How well do first-principles methods describe NiCl2 (R-3m)?

### Cohesive energy
| source | value | notes |
|---|---|---|
| DFT-PBE | 3.21 eV/atom | calculated |
| lab | 3.37 eV per atom | heats of formation |
| lab | 3.33 eV per atom | - |

### Volume
| source | value | notes |
|---|---|---|
| DFT-HSE06 | 23.35 Å³/atom | calculated |
| DFT-PBE | 23.5 Å³/atom | calculated |
| lab | 20.31 Å³/atom | diffraction |

### Density
| source | value | notes |
|---|---|---|
| DFT-HSE06 | 3.07 g/cm³ | calculated |
| DFT-PBE | 3.05 g/cm³ | calculated |
| lab | 3.55 g/cm³ | hexagonal, 298 K |